{"compound": "MoSiC₂", "space_group": "P3m1", "method": "PET-MAD-S 1.6 (machine-learned potential)", "VRH shear modulus G [GPa]": 83.38, "Hill-averaged Young's modulus [GPa]": 221.5, "elastic modulus C11 [GPa]": 345.1, "elastic modulus C12 [GPa]": 126.3, "elastic modulus C13 [GPa]": 135.5, "elastic modulus C33 [GPa]": 471.6}
{"compound": "CoPtNi₂Si₄", "space_group": "Pm", "method": "GFN1-xTB (tight binding)", "remark": "doubtful: it relaxed to a cell whose proportions differ from the given one's by over 8%", "VRH shear modulus G [GPa]": 46.14, "Hill-averaged Young's modulus [GPa]": 123.1}
{"compound": "ordered Mg₀.₂Zn₀.₈S", "space_group": "I4̄m2", "method": "PET-MAD-S 1.6 (machine-learned potential)", "VRH shear modulus G [GPa]": 30.76, "Hill-averaged Young's modulus [GPa]": 80.78, "elastic modulus C11 [GPa]": 123.3, "elastic modulus C12 [GPa]": 33.08, "elastic modulus C13 [GPa]": 59.40, "elastic modulus C33 [GPa]": 97.72}
{"compound": "2H-metallic silver", "method": "EAM (force field)", "VRH shear modulus G [GPa]": 30.08, "Hill-averaged Young's modulus [GPa]": 82.36, "elastic modulus C11 [GPa]": 152.5, "elastic modulus C12 [GPa]": 92.86, "elastic modulus C13 [GPa]": 68.85, "elastic modulus C33 [GPa]": 177.9, "lab value": "Ag (fcc, Fm-3m): shear modulus 30.3 GPa, Young's modulus 75.8 GPa (average)"}
{"compound": "gallium monoarsenide", "method": "MACE-MPA-0 (machine-learned potential)", "VRH shear modulus G [GPa]": 33.22, "Hill-averaged Young's modulus [GPa]": 85.08, "elastic modulus C11 [GPa]": 92.01, "elastic modulus C12 [GPa]": 50.92, "elastic modulus C44 [GPa]": 45.84, "Voigt-Reuss-Hill Poisson ratio ν_VRH": 0.281, "lab value": "shear modulus 46.6 GPa, Young's modulus 119 GPa (single crystal), C11 118.8 GPa (single crystal, 300 K), C12 53.8 GPa (cubic, single crystal), C44 59 GPa (zincblende), Poisson's ratio 0.244 (isotropic average of measured elastic constants)"}
{"compound": "fcc elemental iron", "space_group": "Fm3̄m", "method": "MACE-MPA-0 (machine-learned potential)", "remark": "not the ground state", "VRH shear modulus G [GPa]": 75.59, "Hill-averaged Young's modulus [GPa]": 162.3, "elastic modulus C11 [GPa]": 113.7, "elastic modulus C12 [GPa]": 38.25, "elastic modulus C44 [GPa]": 120.0, "lab value": "Young's modulus 120 GPa (austenite (fcc), 1185 K, dynamic technique), C11 154 GPa (fcc, 1428 K), C12 122 GPa (fcc, 1428 K), C44 77 GPa (γ (fcc), single crystal, 1428 K, adiabatic, approximate); Fe (Im-3m): shear modulus 80 GPa (average value for common material)"}
{"compound": "Ga5PAs4", "space_group": "R3m", "method": "PET-MAD-S 1.6 (machine-learned potential)", "VRH shear modulus G [GPa]": 41.98, "Hill-averaged Young's modulus [GPa]": 103.8, "elastic modulus C11 [GPa]": 129.3, "elastic modulus C12 [GPa]": 37.75, "elastic modulus C13 [GPa]": 29.54, "elastic modulus C33 [GPa]": 137.9}
{"compound": "ordered GaP₀.₈As₀.₂", "space_group": "Imm2", "system": "lattice fixed to that of Al₅P₄As", "method": "PET-OMat-S+D3(BJ) (machine-learned potential)", "VRH shear modulus G [GPa]": 48.07, "Hill-averaged Young's modulus [GPa]": 119.5}